Within r2SCAN+SOC, Mg2Ge2P3Bi (space group C2) is found to have a calculated band gap of 1.00 eV.

Heusler ScCo2Sn (at 10 GPa) was studied in PBEsol, where its lowest optical phonon at the zone centre (negative if imaginary) equals 209.5 cm⁻¹.

Li2HgSnSeTe3 (space group Cm, no. 8) was studied in PBEsol, where its calculated band gap equals 0.45 eV.

LaNiZnGa2 (space group I-4m2, no. 119) was studied in LAK, where its density of states within about 0.2 eV of the Fermi level equals 0.680 states/eV per atom.

beta-zirconium monosilicide (-1.2% uniaxial strain along [010]) was studied in HSE06, where its volume equals 17.3 Å³/atom. When unstrained ZrSi (Cmcm) is measured, the volume is 17.49 Å³/atom (diffraction).

LaNi2 (space group Fd-3m, no. 227) (on the lattice of LaRh2) was studied in PBEsol, where its density of states within about 0.2 eV of the Fermi level equals 0.597 states/eV per atom and its largest spin moment on one atom equals 0.000 μB.

ZrCuGe2 (space group P4/nmm, no. 129) was studied in r2SCAN, where its resistivity from phonons at 300 K (in the basal plane) equals 19.83 μΩ cm, its resistivity from phonons at 300 K (along c) equals 40.73 μΩ cm, its electron-phonon coupling constant λ equals 0.441 and its electrons' mean free path at 300 K equals 6.637 nm.

Within HSEsol, ScTiP (space group P4/nmm, no. 129) is found to have a density of states within about 0.4 eV of the Fermi level of 0.563 states/eV per atom.

Ba2Sr2Mg4Si3Ge (space group I4mm) was studied in BLYP (remark: doubtful: it includes the strain energy of another functional's geometry), where its formation energy equals -0.46 eV/atom.

Within r2SCAN+D3(BJ)-ATM, Mo6RuAg (space group Pm-3, no. 200) is found to have a volume of 15.4 Å³/atom.

Within BEEF-vdW, Li2TlCl3 (space group Immm, no. 71) (remark: doubtful: the result may have an error that comes from the set-up or the analysis) is found to have a lowest optical phonon at the zone centre (negative if imaginary) of 25.50 cm⁻¹.

AgNiGaAl (space group P4mm, no. 99) was studied in LDA, where its calculated band gap equals 0.00 eV.

Within PBEsol+D3(BJ), KMg4SbBi2 (space group P4/mmm, no. 123) (+2.4% uniaxial strain along [001], other dimensions held) (remark: without LO-TO splitting) is found to have a highest zone-center phonon frequency of 272 cm-1.

Within PBEsol, CuAu-ordered InGaP2 (1 + 1 superlattice) (remark: doubtful) is found to have a mean lattice thermal conductivity at 300 K of 53.79 W/(m K) and a mean lattice thermal conductivity at 300 K with a single isotope of each element of 55.73 W/(m K).

Ge2C3 (space group C2/m, no. 12) was studied in GLLB-SC, where its calculated band gap equals 0.80 eV.

NaMgBO3 (space group P-1, no. 2) was studied in r2SCAN (remark: without LO-TO splitting), where its highest zone-center phonon frequency equals 1299 cm-1.

magnesium metagermanate (MgGeO3) (space group R32, no. 155) was studied in LDA, where its shear modulus (Hill average) equals 109.6 GPa, its Young's modulus (Hill average) equals 277.8 GPa, its elastic constant C11 equals 344.0 GPa, its elastic constant C12 equals 139.1 GPa and its elastic constant C13 equals 111.5 GPa.

Within r2SCAN, Mg4InGaP2N8 (space group Pm, no. 6) is found to have a static dielectric constant of 9.0.

Within SevenNet-0 (machine-learned potential), Hg2SnSiAs4 (space group I-42m, no. 121) is found to have a lowest optical phonon at the zone centre (negative if imaginary) of 25.53 cm⁻¹.

LaHf2In3 (space group P4/mmm, no. 123) was studied in PBEsol (remark: without LO-TO splitting), where its highest zone-center phonon frequency equals 150 cm-1.

NiAs-type scandium monotelluride (-2% uniaxial strain along [1-100]) was studied in r2SCAN, where its volume equals 25.4 Å³/atom.

K2TeBr4I2 (space group I4/m, no. 87) was studied in SOGGA11, where its elastic constant C13 equals 7.67 GPa, its elastic constant C33 equals 14.77 GPa, its elastic constant C44 equals 4.36 GPa, its Poisson's ratio (Hill average) equals 0.322, its longitudinal speed of sound in a polycrystal equals 2.108 km/s and its transverse speed of sound in a polycrystal equals 1.079 km/s.

CsRbBr2 (space group P-6m2, no. 187) was studied in vdW-DF-cx, where its volume equals 43.1 Å³/atom.

Within r2SCAN, YLu2ScO6 (space group P1, no. 1) is found to have a bulk modulus of 163 GPa.